Calculated properties

rhombohedral Se in R-3 (at 4 GPa) was studied in r2SCAN+D3(BJ), where its calculated direct band gap equals 1.296 eV. As measured, Se (P3221) at ambient pressure has a smallest direct gap of 1.95 eV (at an unstated temperature).
SiAsS in P-1 (+2.4% uniaxial strain along [100]) was studied in rVV10, where its calculated direct band gap equals 1.694 eV.
Within HSE06 hybrid DFT, SrGaH5 in F-43m (constrained to the BaGaH5 lattice) is found to have a calculated direct band gap of 3.858 eV.
RbC2O2 in C2/m (on the lattice of CsC2O2) was studied in HSE06 hybrid DFT, where its calculated direct band gap equals 4.401 eV.
Within optPBE-vdW, CsNaCl2 in P4/nmm is found to have a calculated direct band gap of 4.860 eV.
Within GGA-PBEsol, dimagnesium silicate (Mg2SiO4) in P-3m1 (+1.5% (0001) biaxial strain, out-of-plane dimension fixed) is found to have a calculated direct band gap of 4.504 eV. As measured, unstrained Mg2SiO4 (forsterite, Pnma) has a band gap of 8.7 eV (300 K, normal-incidence specular reflectance).
Within HSE06 hybrid DFT, ordered Cd0.6Zn0.4Te in I-4m2 is found to have a calculated direct band gap of 1.709 eV. Measurements on Cd0.6Zn0.4Te (alloy, F-43m) find a band gap of 1.84 eV (film, 4.5 K, exciton photoluminescence plus binding energy).
Within revPBE0, PbSn3Se4 in Cmmm is found to have a calculated direct band gap of 0.385 eV.
HgCd3STe3 in R3m was studied in HSE06 hybrid DFT, where its calculated direct band gap equals 0.638 eV.
YScIn2N4 in Pmm2 (under uniaxial strain of -1% in the [001] direction) was studied in DD-RSH-CAM, where its calculated direct band gap equals 2.677 eV.
rhombohedral BiAlO3 in R3c was studied in DFT-LDA, where its calculated direct band gap equals 2.986 eV.
Within HSE06 hybrid DFT, orthorhombic BaSi2 in Pnma (+1.5% uniaxial strain along [001], other dimensions held) is found to have a calculated direct band gap of 1.513 eV. Measurements on BaSi2 (Pnma) find a smallest direct gap of 1.39 eV (film, 500 nm, 295 K, direct absorption edge from photocurrent spectrum).
CsKRb2Mg4Bi4 in I4mm (on the lattice of CsKRb2Mg4Sb4) was studied in RS-DDH, where its calculated direct band gap equals 1.200 eV.
Within HISS, Al2Se5 in I4/m ((001) in-plane biaxial strain of -1%) is found to have a calculated direct band gap of 2.848 eV.
Within HSE12s, LiCu2SbS4 in I-4 is found to have a calculated direct band gap of 1.774 eV and a harmonic mean of the directional hole effective masses of 0.618 m_0.
KBaSb in F-43m was studied in DD-r2SCANH, where its calculated direct band gap equals 2.304 eV.